Computed values

Th3CeLa4N8 in #166 was studied in DFT-r2SCAN, where its volume equals 17.8 Å³/atom.

Au5Pd5Ni2 in #12 was studied in DFT-r2SCAN, where its volume equals 15.4 Å³/atom.

Within DFT-r2SCAN, CaMgAu2 in P4/mmm is found to have a volume of 20.5 Å³/atom.

Within DFT-r2SCAN, NiCoY2Ge4 in #38 is found to have a volume of 17.6 Å³/atom.

RuCrAs in #189 was studied in DFT-r2SCAN, where its volume equals 14.7 Å³/atom.

Within DFT-r2SCAN, Ga3Pd2RhMg3 in #189 is found to have a volume of 16.0 Å³/atom.

InTlRb2Cl4 in #10 was studied in r2SCAN+rVV10, where its volume equals 33.5 Å³/atom.

Within DFT-r2SCAN, ZrEuAs2 in #166 is found to have a volume of 23.7 Å³/atom.

Within r2SCAN+U, U2La3O10 in #1 is found to have a volume of 14.2 Å³/atom.

As measured, In3Au10 (P63/m) has a volume of 17.71 Å³/atom (diffraction). In3Au10 in #176 was studied in DFT-r2SCAN, where its volume equals 18.3 Å³/atom.

potassium magnesium chloride (KMgCl3) in #62 was studied in DFT-r2SCAN, where its volume equals 24.1 Å³/atom.

TiK2P2 in #72 was studied in r2SCAN+rVV10, where its volume equals 28.7 Å³/atom.

Within DFT-r2SCAN, AuPtSr3 in #14 is found to have a volume of 32.9 Å³/atom.

CaSbF5 in Pbcm was studied in DFT-r2SCAN, where its volume equals 13.8 Å³/atom.

Within DFT-r2SCAN, Zn2La6N in #14 is found to have a volume of 29.6 Å³/atom.

Within DFT-r2SCAN, KSi2N3 in #36 is found to have a volume of 11.2 Å³/atom.

ZnCoHfSc in #99 was studied in DFT-r2SCAN, where its volume equals 17.0 Å³/atom.

Ni5ZrO4(BO3)2 in Pmc21 was studied in r2SCAN+U, where its volume equals 9.9 Å³/atom.

Co2HAsO6 in #1 was studied in r2SCAN+U, where its volume equals 9.3 Å³/atom.

Experiment gives C22H19NOSe (P1) a volume of 10.32 Å³/atom (100 K, diffraction). C22H19NOSe in #1 was studied in r2SCAN+rVV10, where its volume equals 9.9 Å³/atom.

Within DFT-r2SCAN, Mg2AuGa2 in C2/m is found to have a volume of 19.0 Å³/atom.

Ca2TiVO6 in C2/m was studied in r2SCAN+U, where its volume equals 11.0 Å³/atom.

PtAuGa4 in P4/mmm was studied in DFT-r2SCAN, where its volume equals 18.1 Å³/atom.

Mn3C2 in #62 was studied in DFT-r2SCAN, where its volume equals 9.2 Å³/atom.